Simulation summary

- BiPTe2S4 (P1): PBEsol cell parameter a 4.254 angstrom, lattice parameter b 5.497 angstrom, c lattice constant 9.591 angstrom, mass density 4.739 g/cm³, mean nearest-neighbour distance 2.310 angstrom, smallest first-neighbour distance of tellurium 2.434 angstrom
- Sc$_2$SiSe (R$\bar{3}$m): r²SCAN cell parameter a 3.852 angstrom, c lattice constant 19.35 angstrom, mass density 3.947 g/cm³, mean nearest-neighbour distance 2.721 angstrom, smallest first-neighbour distance of scandium 2.694 angstrom, longest Sc bond length in the first coordination shell 2.801 angstrom
- Bi4SSeTe4 (Cm): r2SCAN+D3(BJ) cell parameter a 20.36 angstrom, lattice parameter b 4.294 angstrom, c lattice constant 7.433 angstrom, mass density 7.503 g/cm³, mean nearest-neighbour distance 2.972 angstrom, conventional unit cell angle β 97.06 degrees
- ZrHf$_2$Se$_4$Te$_2$ (Cm), 6 GPa: r2SCAN+D3(BJ) cell parameter a 19.30 angstrom, lattice parameter b 3.706 angstrom, c lattice constant 5.998 angstrom, mass density 7.890 g/cm³, mean nearest-neighbour distance 2.667 angstrom, smallest first-neighbour distance of tellurium 2.814 angstrom
- MoWO$_6$ (P4/mmm): r²SCAN cell parameter a 3.801 angstrom, c lattice constant 7.602 angstrom, mass density 5.682 g/cm³, mean nearest-neighbour distance 1.899 angstrom
- AlGa$_2$N$_3$ (P3m1): HSE06 cell parameter a 3.157 angstrom, c lattice constant 15.35 angstrom, mass density 5.225 g/cm³, mean nearest-neighbour distance 1.916 angstrom, smallest first-neighbour distance of aluminum 1.891 angstrom, longest Al bond length in the first coordination shell 1.910 angstrom
- Sr9Cd4Bi9 (Pbam), +2% biaxial strain in the (010) plane: r²SCAN cell parameter a 13.62 angstrom, lattice parameter b 23.22 angstrom, c lattice constant 5.010 angstrom, mass density 6.536 g/cm³, mean nearest-neighbour distance 3.173 angstrom, smallest first-neighbour distance of cadmium 2.922 angstrom [measured: unstrained Sr9Cd4Bi9 (Ca9Mn4Bi9 type, Pbam): density = 6.8 g/cm³ (X-ray diffraction)]
- Pb$_2$RuCaO$_6$ (R$\bar{3}$), R$\bar{3}$ ordered phase, 57% dissimilar pairs: r²SCAN cell parameter a 5.936 angstrom, c lattice constant 13.55 angstrom, mass density 7.852 g/cm³, mean nearest-neighbour distance 2.075 angstrom
- Gd2BiO2 (I4/mmm): PBEsol cell parameter a 3.871 angstrom, c lattice constant 13.49 angstrom, mass density 9.127 g/cm³, mean nearest-neighbour distance 2.502 angstrom, smallest first-neighbour distance of bismuth 3.536 angstrom, longest Bi bond length in the first coordination shell 3.888 angstrom [measured: a = 3.918 Å (powder)]
- CsGdS2 (P63/mmc): PBEsol cell parameter a 4.082 angstrom, c lattice constant 15.82 angstrom, mass density 5.154 g/cm³, mean nearest-neighbour distance 2.937 angstrom [measured: a = 4.115, c = 16.014 Å (293 K, diffraction)]
- V7Ni (Im-3m): r²SCAN cell parameter a 5.890 angstrom, mass density 6.749 g/cm³, mean nearest-neighbour distance 2.550 angstrom
- NbBi$_3$O$_7$ (C222$_1$): PBEsol cell parameter a 7.854 angstrom, lattice parameter b 10.85 angstrom, c lattice constant 7.584 angstrom, mass density 8.548 g/cm³, mean nearest-neighbour distance 2.125 angstrom
- In$_2$Sc$_3$N$_5$ (Immm): r²SCAN cell parameter a 3.231 angstrom, lattice parameter b 4.581 angstrom, c lattice constant 16.08 angstrom, mass density 6.066 g/cm³, mean nearest-neighbour distance 2.253 angstrom, smallest first-neighbour distance of scandium 2.211 angstrom
- Ba$_2$SiO$_4$ (P2$_1$/m): HSE06 cell parameter a 5.838 angstrom, lattice parameter b 5.724 angstrom, c lattice constant 7.781 angstrom, mass density 4.812 g/cm³, mean nearest-neighbour distance 1.924 angstrom, conventional unit cell angle β 103.3 degrees [measured: Ba2SiO4 (Pnma): density = 5.4 g/cm³]
- Cu$_3$AuPd (C2/c): r²SCAN cell parameter a 4.480 angstrom, lattice parameter b 13.73 angstrom, c lattice constant 4.483 angstrom, mass density 12.23 g/cm³, mean nearest-neighbour distance 2.606 angstrom, conventional unit cell angle β 103.4 degrees
- GaAl (Amm2): r²SCAN cell parameter a 8.640 angstrom, lattice parameter b 2.793 angstrom, c lattice constant 8.707 angstrom, mass density 4.585 g/cm³, mean nearest-neighbour distance 2.749 angstrom, minimum Ga–neighbor distance d$_{min}$ 2.742 angstrom
- SnIn$_2$ZnP$_4$ (Fmm2): HSE06 (remark: doubtful: a label or description may not fit the structure that was computed) cell parameter a 8.175 angstrom, lattice parameter b 8.180 angstrom
- B2 CsBr: HSE06 cell parameter a 4.360 angstrom, mass density 4.263 g/cm³, mean nearest-neighbour distance 3.776 angstrom, smallest first-neighbour distance of cesium 3.776 angstrom, longest Cs bond length in the first coordination shell 3.776 angstrom [measured: a = 4.287 Å (single crystal), density = 4.488 g/cm³ (single crystal)]
- Sn$_2$NiBa (Cmcm): PBEsol cell parameter a 4.736 angstrom, lattice parameter b 18.46 angstrom, c lattice constant 4.631 angstrom, mass density 7.113 g/cm³, mean nearest-neighbour distance 2.788 angstrom
- Cr$_3$Ge (Fm$\bar{3}$m), +1% biaxial strain parallel to (111): PBEsol cell parameter a 5.781 angstrom, mass density 7.860 g/cm³, mean nearest-neighbour distance 2.472 angstrom, smallest first-neighbour distance of germanium 2.483 angstrom, longest Ge bond length in the first coordination shell 2.510 angstrom, out-of-plane strain ε$_⊥$ for the (111) orientation -0.666 % [measured: unstrained Cr3Ge (cubic, Pm-3n): density = 7.28 g/cm³]
- Al$_6$NiIrRu$_4$ (P4mm): r²SCAN cell parameter a 2.980 angstrom, c lattice constant 17.64 angstrom, mass density 8.663 g/cm³, mean nearest-neighbour distance 2.558 angstrom
- AsO$_2$ (Pmna), 1.5 GPa: r2SCAN+D3(BJ) cell parameter a 5.928 angstrom, lattice parameter b 4.882 angstrom, c lattice constant 5.251 angstrom, mass density 4.673 g/cm³, mean nearest-neighbour distance 1.786 angstrom, smallest first-neighbour distance of arsenic 1.779 angstrom
- Cu2MnHfS4 (I-42m), +1% biaxial strain in the (010) plane: HSE06 cell parameter a 7.950 angstrom, lattice parameter b 7.797 angstrom, c lattice constant 10.86 angstrom, mass density 4.823 g/cm³, mean nearest-neighbour distance 2.374 angstrom, smallest first-neighbour distance of hafnium 2.406 angstrom
- Bi$_2$SbS$_4$ (Imma), uniaxial [100] strain of -1%: r²SCAN cell parameter a 7.837 angstrom, lattice parameter b 11.15 angstrom, c lattice constant 8.511 angstrom, mass density 5.967 g/cm³, mean nearest-neighbour distance 2.806 angstrom, smallest first-neighbour distance of bismuth 2.789 angstrom
- zircon VGdO$_4$, uniaxial [110] strain of +1.5%: PBEsol cell parameter a 7.202 angstrom, c lattice constant 6.294 angstrom, mass density 5.540 g/cm³, mean nearest-neighbour distance 1.815 angstrom, smallest first-neighbour distance of oxygen 1.712 angstrom, longest O bond length in the first coordination shell 1.712 angstrom [measured: unstrained VGdO4 (I41/amd): a = 7.21, c = 6.346 Å (298 K, powder XRD); unstrained VGdO4 (zircon, I41/amd): density = 5.48 g/cm³ (single crystal)]
- CaAg2SnSe4 (I-42m): r²SCAN cell parameter a 6.423 angstrom, c lattice constant 11.37 angstrom, mass density 4.887 g/cm³, mean nearest-neighbour distance 2.616 angstrom
- C$_8$H$_{10}$N$_2$O$_6$ (P1), uniaxial [100] strain of -1.2%: r2SCAN+D3(BJ) cell parameter a 4.773 angstrom, lattice parameter b 5.339 angstrom, c lattice constant 9.468 angstrom, mass density 1.647 g/cm³, mean nearest-neighbour distance 1.101 angstrom, smallest first-neighbour distance of hydrogen 0.980 angstrom [measured: C8H10N2O6 (P1): a = 4.918, b = 5.49, c = 9.532 Å (293 K, X-ray diffraction, on the paper's own axes)]
- Ga$_4$In$_3$P$_3$Sb$_4$ (R3m), uniaxial [0001] strain of +2.25%: r²SCAN cell parameter a 4.241 angstrom, c lattice constant 75.40 angstrom, mass density 5.103 g/cm³, mean nearest-neighbour distance 2.577 angstrom, smallest first-neighbour distance of phosphorus 2.392 angstrom, longest P bond length in the first coordination shell 2.596 angstrom
- C$_8$H$_{10}$N$_2$ (P2$_1$/c), 6 GPa: r2SCAN+D3(BJ) cell parameter a 6.039 angstrom, lattice parameter b 6.175 angstrom, c lattice constant 8.101 angstrom, mass density 1.614 g/cm³, mean nearest-neighbour distance 1.100 angstrom, smallest first-neighbour distance of carbon 1.086 angstrom
- Ti3Ru4Ni2Al3 (P-3m1), P-3m1 order with 67% unlike pairs: r²SCAN cell parameter a 4.236 angstrom, c lattice constant 10.37 angstrom, mass density 7.692 g/cm³, mean nearest-neighbour distance 2.572 angstrom
- Ga$_2$AlZn$_3$Au$_6$Sr$_3$ (F222), -0.5% biaxial strain parallel to (010): r²SCAN cell parameter a 6.155 angstrom, lattice parameter b 11.41 angstrom, c lattice constant 18.35 angstrom, mass density 9.316 g/cm³, mean nearest-neighbour distance 2.746 angstrom, smallest first-neighbour distance of zinc 2.598 angstrom
- 4H-SnS2 (P63mc), -1% uniaxial strain along [11-20]: HSE06+D3 cell parameter a 3.646 angstrom, c lattice constant 12.21 angstrom, mass density 4.347 g/cm³, mean nearest-neighbour distance 2.548 angstrom, smallest first-neighbour distance of tin 2.548 angstrom, longest Sn bond length in the first coordination shell 2.564 angstrom [measured: unstrained SnS2 (berndtite-4H, P63mc): a = 3.65, c = 11.8 Å; unstrained SnS2 (hexagonal, P-3m1): density = 4.51 g/cm³]